We ran r²SCAN+rVV10 on a (132)-oriented orthorhombic Zr$_3$SiN surface (Cmcm, orthorhombic) and found that its work function φ is 3.6 eV.
We ran DFT (r2SCAN) on tetragonal SrLa$_4$Sn$_{15}$C (P4/mmm, tetragonal) (spin polarization neglected) and found that its heat of formation is -0.4 eV per atom.
We ran r²SCAN+rVV10 on monoclinic lead selenohypodiphosphate (P2$_1$/c, monoclinic) and found that its incompressibility is 36 GPa.
We ran r²SCAN+rVV10 on a V$_\text{O}^{0}$ center in monoclinic AgFeMo$_2$O$_8$ (C2/c, monoclinic) (oxygen-rich environment) and found that its ΔE$_f$ is 3.1 eV.
We ran hybrid DFT (HSE06) on orthorhombic iron(III) titanate (Cmcm, orthorhombic) and found that its largest local moment is 3.94 μ_B, its μ$_{0M}$ is 0.00 T and its energetic preference for ferromagnetism over the lowest-lying alternative ordering is -104 meV per magnetic atom.
We ran DFT (r2SCAN) on a (102)-oriented tetragonal Ca$_2$PdAg surface (P4/mmm, tetragonal) and found that its surface energy σ is 0.7 J m-2.
We ran DFT (r2SCAN) on rhombohedral potassium metathioborate (R-3c, rhombohedral) and found that its net magnetization is 0.0 μ_B/atom.
When the (10-10) surface of Ti3GeC2 (P63/mmc) is calculated with the study of adsorption in HSE06 (starting from r²SCAN's structures), the DFT-HSE06 adsorption energy of atomic oxygen is -0.738 eV.
In experiments on Pb2WO5 (C2/m), the optical gap is 3.9 eV (at an unstated temperature, by ultraviolet and visible reflectance, on a powder). We ran hybrid DFT (HSE06) on monoclinic Pb$_2$WO$_5$ (C2/m, monoclinic) and found that its calculated E$_{gap}$ is 3.8 eV.
We ran DFT (r2SCAN) on Hf3Cu4 (I4/mmm) and found that its V/N is 16 Å³/atom.
We ran a hydrogen-like model (on r²SCAN+rVV10's band mass) on Li on Zn's site in CdZn2Se3 (Cc) (remark: a hydrogen-like estimate) and found that its ionisation energy of the defect's deepest level with respect to the closer band edge is 0.08 eV and its E$_A$ − E$_V$ is 0.08 eV.
We ran DFT (r2SCAN) on a (310)-oriented tetragonal Hf$_2$MnSi$_2$ surface (P4/mbm, tetragonal) and found that its work function φ is 4.0 eV.
When orthorhombic AgMgGaSe$_3$ (C222$_1$, orthorhombic) is calculated with DFT (r2SCAN), the V/N is 25 Å³/atom.
We ran DFT (r2SCAN) on the (211) surface of Co3Al3Si4 (Im-3m) (no spin) and found that its work function φ is 4.5 eV.
When orthorhombic CaIrSn (Pnma, orthorhombic) is calculated with DFT (r2SCAN), the V/N is 22 Å³/atom.
When a neutral Si vacancy in Ta3SiC2 (P63/mmc) is calculated with DFT (r2SCAN), the net magnetic moment of the vacancy supercell relative to the pristine supercell is 0.00 μ_B.
When monoclinic Bi$_2$Ge$_2$O$_7$ (C2/m, monoclinic) is calculated with DFT (r2SCAN), the self-trapped hole level depth is 1.06 eV and the self-trapped hole (STH) binding energy is 0.252 eV.
When monoclinic BaV$_3$O$_8$ (P2$_1$/m, monoclinic) is calculated with DFT (r2SCAN), the V/N is 13 Å³/atom.
When SrMg2N2 (P-3m1) is calculated with r²SCAN, without spin-orbit coupling, over all directions, the electron effective mass is 0.39 m_e.
We ran r²SCAN+rVV10 on a (0001)-oriented rhombohedral Ba$_2$PtGa surface (R3m, rhombohedral) and found that its surface energy σ is 0.3 J m-2.
We ran DFT (r2SCAN) on Ba2PI (R-3m) (temperature: 300, carriers: electrons, doping: 19) and found that its n-type power factor anisotropy at 300 K (AMSET, best-axis peak over worst-axis value at the same doping) is 1.1, its maximum n-type thermoelectric figure of merit at 300 K for an assumed κ$_L$ is 0.41, its CBM deformation potential E$_{def}$ is 3.5 eV, its electronic relative permittivity ε$_{el}$ provided to AMSET is 5.2, its AMSET input static dielectric constant ε$_0$ is 12.1 and its effective polar optical phonon energy is 22 meV.
We ran the study of a defect (r²SCAN+rVV10, against HSE06's band edges) on interstitial Al in CdGa4Sb4S (R3m) and found that its E$_f$(defect) at E$_F$ = (E$_V$ + E$_C$)/2 for the most favorable chemical potentials is 3.03 eV and its formation energy of the interstitial with the Fermi level at midgap, referenced to the pure element is 2.13 eV.
We ran DFT (r2SCAN) on rhombohedral Ca$_2$AsI (R-3m, rhombohedral) and found that its heat of formation is -1.6 eV per atom.
In the lab, Na2Mo3Te3O16 (C2) shows a band gap of 2.95 eV. We ran hybrid DFT (HSE06) on monoclinic Na$_2$Mo$_3$Te$_3$O$_{16}$ (C2, monoclinic) and found that its calculated smallest valence-to-conduction band separation at the same k-point is 3.80 eV.